{"compound": "Cl3Cr", "system": "freestanding sheet", "method": "SCAN", "ionization energy [eV]": 7.5}
{"compound": "GaAlNP", "space_group": "Cm", "system": "-1% biaxial strain in the (010) plane", "method": "PBEsol", "ΔE vs. the undeformed cell [meV/atom]": 2.152, "average in-plane normal stress (+ tensile, − compressive) [GPa]": -2.243}
{"compound": "orthorhombic NiPdSi2", "space_group": "Pmm2", "system": "-2.25% uniaxial strain along [001], other dimensions held", "method": "PBE", "remark": "doubtful", "density of states N(E) averaged over approximately EF ± 0.4 eV [states/eV per atom]": 0.280, "ΔE vs. the undeformed cell [meV/atom]": 6.816, "σ_uniaxial (tensile > 0) [GPa]": -8.026}
{"compound": "hexagonal ordered GaTe0.5Se0.5", "space_group": "P-6m2", "method": "PET-MAD-S 1.6+D3(BJ) (machine-learned potential)", "VRH shear modulus G [GPa]": 16.16, "Hill-averaged Young's modulus [GPa]": 40.23, "C11 [GPa]": 84.30, "C12 [GPa]": 22.76, "C13 [GPa]": 10.90, "C33 [GPa]": 24.46}
{"compound": "tetragonal Ba2La2MnO6", "space_group": "I4/mmm", "method": "PBEsol", "calculated band gap Eg [eV]": 0.0}
{"compound": "rhombohedral CN4Ti4V", "space_group": "R3m", "system": "+0.75% biaxial strain in the (0001) plane", "method": "LDA", "density of states N(E) averaged over approximately EF ± 0.2 eV [states/eV per atom]": 0.438, "ΔE vs. the undeformed cell [meV/atom]": 1.946, "average in-plane normal stress (+ tensile, − compressive) [GPa]": 4.506}
{"compound": "trigonal N3Ti2Zr", "space_group": "P-3m1", "system": "P3m1 order with 33% unlike pairs", "method": "PET-OMat-S (machine-learned potential)", "ΔE relative to the P-3m1 ordered structure (33% unlike pairs) [meV/atom]": 0.000}
{"compound": "PbCdSe2", "space_group": "P3m1", "method": "MACE-MPA-0 (machine-learned potential)", "atomic volume [Å³/atom]": 35}
{"compound": "trigonal ordered GaTe0.75S0.25", "space_group": "P3m1", "method": "GW (G₀W₀@PBE)", "calculated smallest valence-to-conduction band gap at the same k-point [eV]": 0.705}
{"compound": "orthorhombic AgScSe2", "space_group": "P212121", "method": "HSE06", "calculated smallest valence-to-conduction band gap at the same k-point [eV]": 1.697}
{"compound": "trigonal Al3AsP2", "space_group": "P3m1", "method": "GFN1-xTB (tight binding)", "remark": "without LO-TO splitting", "highest phonon wavenumber at q = 0 (without LO–TO splitting) [1/cm]": 414}
{"compound": "tetragonal Cu2Se4TiZn", "space_group": "I-42m", "method": "PET-MAD-S 1.6 (machine-learned potential)", "bulk modulus B [GPa]": 68}
{"compound": "orthorhombic ordered GaP0.75Sb0.25", "space_group": "Amm2", "method": "PBEsol", "remark": "doubtful: it includes the strain energy of another functional's geometry", "formation enthalpy [eV per atom]": -0.3}
{"compound": "hexagonal HfN6Zr5", "space_group": "P-6m2", "system": "+1.2% biaxial strain in the (10-10) plane", "method": "r2SCAN", "atomic volume [Å³/atom]": 12}
{"compound": "tetragonal ordered W0.75Mo0.25O3", "space_group": "P4", "system": "-3% biaxial strain in the (100) plane", "method": "PBEsol", "remark": "without LO-TO splitting", "highest phonon wavenumber at q = 0 (without LO–TO splitting) [1/cm]": 1073}
{"compound": "orthorhombic GeIr", "space_group": "Pnma", "method": "optB88-vdW", "density of states N(E) averaged over approximately EF ± 0.2 eV [states/eV per atom]": 0.574}
{"compound": "cubic perovskite CaSnO3", "space_group": "Pm-3m", "system": "at 2.5 GPa", "method": "LAK", "atomic volume [Å³/atom]": 13, "experiment": "CaSnO3 (Pm-3m) at ambient pressure: volume 10.97 Å³/atom (diffraction)"}
{"compound": "orthorhombic perovskite BaO3Pb", "system": "+0.8% biaxial strain in the (001) plane", "method": "PBEsol", "atomic volume [Å³/atom]": 16, "experiment": "unstrained BaO3Pb (Imma): volume 15.44 Å³/atom (diffraction)"}
{"compound": "tetragonal Hg3STe2", "space_group": "I-4m2", "method": "B3LYP", "remark": "doubtful: the k-mesh, or the interpolation on it, may be too coarse", "calculated band gap Eg [eV]": 0.4}
{"compound": "LaBiAl2O6", "space_group": "R32", "method": "r2SCAN", "atomic volume [Å³/atom]": 11}
{"compound": "orthorhombic Co2NiSi6", "space_group": "Immm", "method": "r2SCAN", "remark": "doubtful: it includes the strain energy of another functional's geometry", "formation enthalpy [eV per atom]": -0.4}
{"compound": "rhombohedral AlBiO3", "space_group": "R3", "method": "HSEsol", "calculated smallest valence-to-conduction band gap at the same k-point [eV]": 3.775}
{"compound": "tetragonal Ge2SnV", "space_group": "P-4m2", "system": "on the lattice of SnSiGe2", "method": "LDA", "magnetization M [μB/atom]": 0.2}
{"compound": "tetragonal Li3PS2Se2", "space_group": "P-421m", "system": "Cmm2 order with 29% unlike pairs", "method": "PBE", "remark": "doubtful: the cells may differ in a second way, such as a distortion that only some of them made, so their differences needn't come from the stated change", "atomic volume [Å³/atom]": 22}